Calculations on tin tungstate in Cc, No. 9 with a calculation of effective masses (r2SCAN on HSE06's structure, without spin-orbit coupling) (remark: or more) yield an electron effective mass in the heaviest direction of 50 m0. Calculations on C4LaPr in P4/mmm, No. 123 with DFT-r2SCAN yield a formation energy from the elements of -0.3 eV per atom. Calculations on AsCuGeZr in P4/nmm, No. 129 with anisotropic Eliashberg theory in PBEsol yield a superconducting transition temperature from anisotropic Eliashberg theory of 0.0 K. Calculations on SrPdH in P4/mmm with DFT-r2SCAN yield a magnetization M of 0.0 μB/atom. With r2SCAN+rVV10, we obtain for As2Na2Sn in P-4m2, No. 115 a crystal density of 4.24 g/cm3, an E_hull (compound itself excluded from the hull) of 97 meV atom⁻¹, an atomisation energy per atom of 2.73 eV per atom and a DOS at the Fermi level of 0.15 per eV per atom. Calculations on BSbSi8 in I-4, No. 82 with DFT-r2SCAN yield a crystal density of 3.06 g/cm3 and an atomisation energy per atom of 4.53 eV per atom. Calculations on I2OZr in Immm, No. 71 with r2SCAN+rVV10 yield a formation energy from the elements of -1.9 eV per atom. Calculations on SiTeTi in P4/nmm, No. 129 with rev-vdW-DF2 yield a volume per atom of 20 Å^3/atom. Calculations on CuK2Sb in Cmcm, No. 63 with DFT-r2SCAN yield a volume per atom of 32 Å^3/atom. With DFT-r2SCAN, we obtain for LaLi2S4Sb in C2, No. 5 a crystal density of 3.71 g/cm3, an E_hull (compound itself excluded from the hull) of 30 meV atom⁻¹ and an atomisation energy per atom of 4.11 eV per atom. Calculations on LuN6ScW2 in Cm, No. 8 with r2SCAN, of the electrons alone, at long wavelengths yield a birefringence magnitude of 0.422 and a n of 3.394. With r2SCAN+U (U by linear response), we obtain for Ca2F2MnSb2Zn in P-4m2, No. 115 (element: Mn) an electronic band gap from r²SCAN with its own on-site U and no intersite V of 1.27 eV. Calculations on SSbY2 in R-3m, No. 166 with DFT-r2SCAN yield a crystal density of 5.43 g/cm3, an E_hull (compound itself excluded from the hull) of 49 meV atom⁻¹ and a DOS at the Fermi level of 0.39 per eV per atom. Calculations on CuHgITe in R3m, No. 160 with r2SCAN+rVV10 yield a crystal density of 6.83 g/cm3, an E_hull (compound itself excluded from the hull) of 91 meV atom⁻¹ and an atomisation energy per atom of 2.33 eV per atom. With DFT-HSE06, we obtain for zirconium silicon telluride in P4/nmm, No. 129 a calculated band-gap energy of 0.0 eV. Calculations on PtZr3 in Pm-3n, No. 223 (wavelength: 633, thickness: 10) with DFT-r2SCAN yield a smallest principal plasma frequency ħω_p of 4.09 eV, a reflectance R at λ = 633 nm of 65 %, a −Re(ε)/Im(ε) at a wavelength of 633 nm of 0.24, a lightness in CIE L*a*b* colour space of 85, a color coordinate a* of -1 and a b* value of 0.00. Calculations on N5Nb2Ta in Cmc2_1, No. 36 with DFT-HSE06 yield a calculated band-gap energy of 1.9 eV. Calculations on sodium gallate in I-42d, No. 122 with DFT-r2SCAN yield a formation energy from the elements of -2.1 eV per atom. With r2SCAN+rVV10 with independent particles and HSE06's gap, we obtain for GaO in Pbca an IPA optical dielectric constant of 3.98, a reciprocal dispersive power of 19.3, a variation of the optical absorption onset with polarisation of 1.30 eV and an α at λ = 589 nm of 0.00 per μm. Calculations on Mg2PPd in Fm-3m, No. 225 with DFT-r2SCAN yield a flat-surface solar absorptance of 34 %, a −Re(ε)/Im(ε) at a wavelength of 532 nm of 0.49, a reflectance R at λ = 532 nm of 63 %, a visible light transmittance of a film 10 nm thick of 22 % and a reflectivity difference ΔR between polarisations at λ = 532 nm of 0 points. With the Bethe-Salpeter equation (on r2SCAN's bands), we obtain for schiavinatoite (BNbO4) a S_1 exciton binding energy (BSE) of 0.525 eV, an energy of the first bright exciton relative to the lowest singlet exciton of 0.000 meV, a total oscillator strength of the lowest bright exciton of 0.40 per nm³ and an exciton singlet–triplet splitting of 96.6 meV. With DFT-r2SCAN, we obtain for BMgNaO3 in P2_13, No. 198 a volume per atom of 11 Å^3/atom. As measured, BMgNaO3 (C2/c) has a volume of 10.02 Å³/atom (295 K, diffraction). Calculations on BaCaClN in P2_1/m, No. 11 (treated as non-magnetic) with r2SCAN+rVV10 yield a formation energy from the elements of -1.7 eV per atom. Calculations on CdSnSiO5 in C2/c with DFT-r2SCAN yield a m_e* of 0.34 m0.